DFT results

Calculations on InNbO4 (P2/c) with r²SCAN yield a V/N of 12.1 A^3/atom. Experiment gives it a volume of 11.96 Å³/atom (diffraction).
Calculations on In1 N1 Sr1 (P4/nmm) with r²SCAN+rVV10 yield a V/N of 20.6 A^3/atom.
Calculations on La4RhAg2In (R-3m) (+3% biaxial strain in the (0001) plane) with r²SCAN yield a V/N of 28.1 A^3/atom.
Calculations on FeMoO4 (Cmcm) with GGA-PBEsol yield a V/N of 12.6 A^3/atom.
Calculations on Al2 Cu1 Ir2 Mn1 Zr2 (Fmm2) ((100) plane strained biaxially by +1.5%) with GGA-PBEsol yield a V/N of 15.2 A^3/atom.
With GGA-PBEsol, we obtain for MnCu14Ge (P4/mmm) a V/N of 11.7 A^3/atom.
With GGA-PBEsol, we obtain for In2PbFeCl6 (R-3) a V/N of 27.0 A^3/atom.
With rev-vdW-DF2, we obtain for Sn2 Te6 Ti1 (R-3) (ordered, space group R3, 67% unlike pairs) (remark: doubtful: it relaxed to a cell whose proportions differ from the given one's by over 8%) a V/N of 30.4 A^3/atom.
Calculations on Hg2 Te7 Zn5 (I-4m2) with GGA-PBEsol yield a V/N of 29.7 A^3/atom.
Calculations on Co1 Ni1 P4 W2 (P-3m1) with r²SCAN yield a V/N of 13.2 A^3/atom.
Calculations on Al1 Ni6 Tl3 Y2 (C2/m) ((100) plane strained biaxially by +2%) with PET-OMat-S (machine-learned potential) yield a V/N of 17.6 A^3/atom.
With r²SCAN, we obtain for calcium metagermanate wollastonite ((001) plane strained biaxially by +2.4%) a V/N of 15.0 A^3/atom. Experiment gives unstrained CaGeO3 (P-1) a volume of 14.31 Å³/atom (diffraction).
With GGA-PBEsol, we obtain for Ca1 Co2 La1 Si4 (Amm2) a V/N of 16.9 A^3/atom.
With r²SCAN+rVV10, we obtain for FePtPdCu (F-43m) a V/N of 13.4 A^3/atom.
Calculations on Co1 Ni4 (R-3m) (uniaxially strained by +1.2% along [0001]) with GGA-PBEsol yield a V/N of 10.4 A^3/atom.
Calculations on V4MoSi3C8 (P3m1) with r²SCAN yield a V/N of 11.2 A^3/atom.